DFT results

orthorhombic Ti₈CN₃ (C222, #21), under biaxial strain of +3.6% in the (001) plane, other dimensions fixed | DFT-PBE | theoretical bandgap energy: 0.00 eV
YGa2 (P6/mmm), -3% uniaxial strain along [0001] | DFT (LDA) | theoretical bandgap energy: 0.00 eV; vs lab value: unstrained YGa2 (C32, P6/mmm): band gap = 0 eV (a metal, no gap)
cubic Zn₃P₂ (Pn3̄m, #224) | SevenNet-l3i5 (machine-learned potential) | atomic volume: 18.7 Å³ per atom; vs lab value: Zn3P2 (P42/nmc): volume = 18.59 Å³/atom (diffraction)
tetragonal Ba₄Zr₃SnO₁₂ (P4/mmm, #123), +2% (001) biaxial strain | DFT-PBEsol | lowest Γ-point phonon frequency excluding acoustic modes (imaginary reported as negative): 49.26 cm-1
hexagonal SiO₂ (P6₂22, #180), +1.2% (0001) biaxial strain | Tersoff (force field) | atomic volume: 14.4 Å³ per atom; vs lab value: unstrained SiO2 (P6222): volume = 13.23 Å³/atom (diffraction)
InSn (R-3m) | DFT-PBEsol | formation enthalpy: 0.00 eV per atom
Ba2TiSnO6 (P4/mmm), at 5 GPa | PET-MAD-S 1.6 (machine-learned potential) | atomic volume: 13.1 Å³ per atom
tetragonal AlNbO₄ (P4̄m2, #115), 20 GPa | DFT-PBE (remark: doubtful) | average electron effective mass: 0.75 m_e
tetragonal RbFeF₄ (P4/mmm, #123) | PBEsol+U | net spin moment: 0.00 μ_B/atom
tetragonal Fe₂CoNi₅ (P4/mmm, #123) | DFT-PBEsol | net spin moment: 1.31 μ_B/atom
face-centered cubic Co | DFT-PBE | D_calc: 8.954 g/cm^3 | average nearest-neighbour interatomic distance: 2.491 Å | lattice parameter a: 3.523 Å | average nearest-neighbor distance at the 12-coordinate Co site: 2.491 Å; vs lab value: density = 8.7 g/cm³ (α, fcc, high-temperature phase), a = 3.54 Å (γ, fcc, high-temperature phase)
Cd5Se2Te3 (I-4m2), at 4 GPa | DFT-PBE | average electron effective mass: 0.06 m_e
trigonal NbTiS₄ (P3̄m1, #164) | r2SCAN+D3(BJ) | DOS near E_F (about ±0.2 eV): 0.380 states/eV per atom
trigonal Ga₃NP₂ (P3m1, #156) | PBEsol+D3(BJ) | atomic volume: 17.0 Å³ per atom
MnFeCoSn (F-43m) | DFT-PBE | net spin moment: 1.02 μ_B/atom; vs lab value: saturation moment per atom = 1.025 μB (5 K, SQUID-VSM magnetometry)
IrRhCo2 (Cm), +2% uniaxial strain along [010] | optB86b-vdW | theoretical bandgap energy: 0.00 eV
monoclinic ordered Ga₀.₂₅Al₀.₇₅N (Cm, #8), +1% (001) biaxial strain | PBE+D3 | average electron effective mass: 0.30 m_e
Al2AsSb (P-4m2) | WC | theoretical bandgap energy: 0.64 eV
Mg3CdZn2O6 (Cm), +3% uniaxial strain along [010] | DFT-PBEsol | atomic volume: 12.6 Å³ per atom
Ruddlesden–Popper Li₂SrNb₂O₇ (I4/mmm, #139) | SevenNet-l3i5 (machine-learned potential) | formation enthalpy: -2.61 eV per atom
cubic BaTiO₃, under biaxial strain of -2.4% in the (001) plane, other dimensions fixed | GW (G0W0 from PBEsol) | theoretical bandgap energy: 3.28 eV; vs lab value: unstrained BaTiO3 (Pm-3m): band gap = 3.41 eV (thermal gap from high-temperature equilibrium conductivity (above 600 C), conductivity minimum vs PO2)
orthorhombic Hf₄Ta₃ (Imm2, #44), 6 GPa | DFT (LDA) | atomic volume: 18.5 Å³ per atom
cubic Si (Ia3̄, #206) | DFT-PBEsol | atomic volume: 18.0 Å³ per atom; vs lab value: volume = 18.26 Å³/atom (diffraction)
rhombohedral InPbTe (R3̄m, #166), 1.5 GPa | DFT-r2SCAN | DOS near E_F (about ±0.2 eV): 0.180 states/eV per atom
monoclinic CSi₂N₄ (P2₁/m, #11) | GFN1-xTB (tight binding) | theoretical direct gap E_g,dir: 3.802 eV
stannite-type Cu₂ZnGeTe₄ | DFT-r2SCAN | bulk modulus B_0: 54 GPa
monoclinic LaYSc₂O₆ (Cm, #8), +2% (001) biaxial strain | vdW-DF-cx | theoretical bandgap energy: 3.42 eV
orthorhombic ordered Zr₀.₅Ti₀.₅O₂ (Cmmm, #65), uniaxial [001] strain of -1.5% | DFT (LDA) | E(ε) − E(0): 3.019 meV atom⁻¹ | uniaxial normal stress (compression negative): -5.698 GPa
tetragonal HfZr₂SnS₈ (I4̄, #82), 1 GPa | DFT-PBEsol | atomic volume: 20.1 Å³ per atom
ordered In₀.₅Ga₀.₅Se, free-standing 2D crystal | DFT-PBEsol | theoretical bandgap energy: 1.63 eV
trigonal ordered AlSe₀.₇₅S₀.₂₅ (P3m1, #156) | PET-MAD-S 1.6+D3(BJ) (machine-learned potential) | lowest Γ-point phonon frequency excluding acoustic modes (imaginary reported as negative): 26.79 cm-1
zinc-blende InP (F-43m), -1.5% uniaxial strain along [110] | Vashishta (force field) | E(ε) − E(0): 1.507 meV atom⁻¹ | uniaxial normal stress (compression negative): -1.273 GPa